Computed values

compound & space group & case & observed & method & remark & computed Eg^dir [eV] \\
\hline
wurtzite CdSe & - & uniaxially strained by -1.5% along [11-20] & unstrained CdSe (hexagonal, P63mc): band gap 1.74 eV & HSE06 & - & 1.514 \\
GeNO2Sc & Imma & - & - & PBEsol & - & 1.163 \\
As3GaIn4P2 & I-4m2 & - & - & B3LYP & - & 0.638 \\
InAl2As3 & P3m1 & - & - & PBEsol & - & 0.768 \\
Au3RbS2 & P-3m1 & - & - & B1WC & - & 3.170 \\
AlBN2 & R3m & at 4.5 GPa & - & HSE06 & - & 5.475 \\
monoclinic InNbO4 & - & - & - & ωB97X & - & 9.991 \\
RbK3Na4S4 & I4mm & - & - & TASK & - & 5.493 \\
BeCl5CsMg & P1 & - & - & WC & - & 5.155 \\
AsB2P & Pmc21 & ε_biax = +2.4% in the (001) plane, all other strains zero & - & MN12-SX & - & 1.599 \\
C2N2S2Zn & C2/m & - & - & r²SCAN+rVV10 & - & 3.827 \\
SrTe3 & P4/mbm & - & - & evGW0@r²SCAN & doubtful: the cell's symmetry or starting geometry may have kept it from a lower structure & 1.648 \\
Ba5P4 & Cmce & +3% (001) biaxial strain & - & vdW-DF2 & - & 1.044 \\
ZnSiO3 & R3c & - & - & PBEsol & - & 3.724 \\
Ge3N4 & P31c & +2.4% uniaxial strain along [11-20] & - & PBEsol0 & - & 4.341 \\
AsGeSe & Pnna & - & - & N12 & - & 1.617 \\
B3InP4 & Cm & - & - & HSE06 & doubtful & 0.903 \\
Cd2GeO4 & C2/m & cell parameters taken from Cd2SnO4 & - & r²SCANh & - & 1.353 \\
delta-GaSe & - & uniaxially strained by -1% along [11-20] & GaSe (P63mc): band gap 3.5 eV (film, 1 layer, 77 K, scanning tunnelling spectroscopy) & HSE06+D3(BJ) & - & 1.970 \\
RbRhS2 & R-3m & cell parameters taken from KRhS2 & - & r²SCANh & - & 2.223 \\
HfO3Sr & Cmcm & -1.5% (001) biaxial strain & HfO3Sr (Pnma): band gap 6.1 eV (film, spectroscopic ellipsometry) & PBEsol & - & 3.166 \\
BaGe2I6 & R-3m & - & - & r²SCAN+rVV10 & - & 2.242 \\
CdI2-type O2Pt & - & - & - & DD-PBE0 & - & 3.402 \\
ClPo & C2/m & ε_biax = +2.25% in the (001) plane, all other strains zero & - & rVV10 & - & 0.332 \\